First-principles data

| Compound | Space group | experimental value | Method | Computed band gap [eV] |
|---|---|---|---|---|
| La₃LuZn₃Ta₂O₁₄ | P321 | - | HSE06 | 5.05 |
| OsPtBe2 | Fm-3m | - | PBE | 0.00 |
| BIBO (BiB₃O₆) | - | band gap = 4.55 eV (single crystal) | HSEsol | 5.34 |
| Sc₄UN₅ | I4/mmm | - | r2SCAN | 0.00 |